We ran r2SCAN+D3(BJ) on rhombohedral KSr2O6I (R-3) and found that its hole effective mass mh* harmonically averaged over directions is 2.696 m₀.

When hexagonal Ti2CSi (P63/mmc) (+1% equibiaxial strain in (0001)) is calculated with r2SCAN, the volume per atom is 13.0 Å³/atom.

In experiments on GaSe0.5S0.5 (alloy, layered hexagonal, P63/mmc), the highest zone-centre phonon is 340 cm⁻¹ (Raman spectroscopy). We ran HSE06 on Ga2SeS (P2/m) (remark: without LO-TO splitting) and found that its highest optical phonon frequency at Γ is 372 cm-1.

When orthorhombic potassium aurate (Cmcm) ((001) biaxial strain, ε∥ = +1.5%, ε⊥ = 0) is calculated with optB88-vdW, the strain-induced change in total energy is 1.921 meV atom⁻¹ and the average in-plane stress (tensile positive) is 1.046 GPa.